According to r²SCAN, rhombohedral PbSnSSe (R-3m) (ε_biax = -3% in the (0001) plane) (remark: without LO-TO splitting) has a highest optical phonon frequency at Γ of 233 1/cm.
At the GGA-PBEsol level, LiZnP (F-43m) (-1% biaxial strain in the (111) plane) (remark: without LO-TO splitting) shows a highest optical phonon frequency at Γ of 391 1/cm. When unstrained LiZnP (F-43m) is measured, the highest zone-centre phonon is 363 cm⁻¹ (Raman scattering).
At the GGA-PBEsol level, tetragonal La-Y-Cu compound LaY4Cu (P4/mmm) (remark: without LO-TO splitting) shows a highest optical phonon frequency at Γ of 138 1/cm.
At the r²SCAN level, monoclinic cesium potassium indium oxide CsKIn2O2 (Cm) (remark: without LO-TO splitting) shows a highest optical phonon frequency at Γ of 399 1/cm.
At the PET-MAD-S 1.6 (machine-learned potential) level, trigonal HgZn3Se3Te (P3m1) (remark: without LO-TO splitting) shows a highest optical phonon frequency at Γ of 222 1/cm.
According to PET-OMAD-S (machine-learned potential), orthorhombic zirconium nickel oxide Zr3NiO (Cmcm) (ε_biax = +0.75% in the (010) plane) (remark: without LO-TO splitting) has a highest optical phonon frequency at Γ of 441 1/cm.
At the GGA-PBEsol level, tetragonal Nb-Cu-Ga compound Nb4CuGa (I422) (remark: without LO-TO splitting) shows a highest optical phonon frequency at Γ of 289 1/cm.
According to GGA-PBEsol, tetragonal Zn-Sc-Os compound Zn3Sc2Os (P4/mmm) (remark: without LO-TO splitting) has a highest optical phonon frequency at Γ of 321 1/cm.
At the HSE06+D3(BJ) level, trigonal lithium thorium bromide Li2ThBr6 (P-31m) (remark: without LO-TO splitting) shows a highest optical phonon frequency at Γ of 260 1/cm.
According to optB88-vdW, Mo2IrRh (P4/mmm) (remark: without LO-TO splitting) has a highest optical phonon frequency at Γ of 195 1/cm.
According to MACE-MPA-0 (machine-learned potential), orthorhombic Ti-Ta-Pd-Al compound TiTaPdAl3 (Amm2) (remark: without LO-TO splitting) has a highest optical phonon frequency at Γ of 294 1/cm.
According to PET-MAD-S 1.6 (machine-learned potential), La4Hf (R-3m) (at 2 GPa) (remark: without LO-TO splitting) has a highest optical phonon frequency at Γ of 96 1/cm.
According to PET-OMAD-S+D3(BJ) (machine-learned potential), cubic Hf-Os-Ir-Al compound HfOsIrAl (F-43m) (remark: without LO-TO splitting) has a highest optical phonon frequency at Γ of 299 1/cm.
At the HSE level, tetragonal Zn2GaPN4 (I-4) (ε_biax = +1% in the (001) plane) (remark: without LO-TO splitting) shows a highest optical phonon frequency at Γ of 898 1/cm.
According to GGA-PBEsol, RbZn4P2As (P4/mmm) (remark: without LO-TO splitting) has a highest optical phonon frequency at Γ of 309 1/cm.
According to GGA-PBEsol, SnGe4C (P3m1) (remark: without LO-TO splitting) has a highest optical phonon frequency at Γ of 615 1/cm.